LaMn2Sn2N (Cmmm), on the lattice of LaMn2Ge2N by GGA-PBEsol => net magnetic moment 0.00 μB per atom
Li14MnCuO9 (P3), +2% biaxial strain in the (0001) plane by GGA-PBEsol => volume 9.3 Å³ per atom
Co7Rh (I4/mmm) by r2SCAN meta-GGA => net magnetic moment 1.80 μB per atom
Mg3SSe2 (No. 71) by GGA-PBEsol (remark: doubtful) => mean electron effective mass 0.30 electron masses
Hf4B2GeZn (No. 187) by r2SCAN meta-GGA => density of states within about 0.2 eV of the Fermi level 0.542 states/eV per atom
Y3NiZn2Al3 (No. 189), [0001] axis strained uniaxially by +2% by DFT-LDA => density of states within about 0.2 eV of the Fermi level 0.740 states/eV per atom
Mg2LuSbO6 (R3), on the lattice of Mg2ScSbO6 by DD-PBE0 => calculated smallest direct gap 6.493 eV
Rb2CoF4 (No. 139), spin-polarized, FM by HSE06 hybrid DFT => net magnetic moment 0.43 μB per atom
MgHgZn2Te4 (Amm2) by PET-MAD-S 1.6 (machine-learned potential) => formation energy -0.61 eV per atom
hexagonal gadolinium oxide (No. 164) by PBEsol+SOC => largest spin moment on one atom 6.736 μB, largest orbital moment on one atom, in size 0.016 μB
BaRhO6Br (P312) by MACE-MPA-0+D3(BJ) (machine-learned potential) => bulk modulus 62 GPa
CaLaGdCu6 (P63/mmc) by r2SCAN meta-GGA => bulk modulus 71 GPa
SrCaFeGeO6 (No. 216) by CHGNet 0.3.0 (machine-learned potential) => longitudinal speed of sound in a polycrystal 6.535 km/s, transverse speed of sound in a polycrystal 3.224 km/s, elastic Debye temperature 476.2 K
Cu3P (Pm-3m) by HSE06 hybrid DFT => calculated smallest direct gap 1.442 eV
bismuth nickelate (No. 74) by r2SCAN meta-GGA => volume 11.2 Å³ per atom
magnesium silicide (No. 62), [001] axis strained uniaxially by +1.6% by r2SCAN meta-GGA => volume 19.6 Å³ per atom [experiment: unstrained Mg2Si (Fm-3m): volume = 21.22 Å³/atom (diffraction)]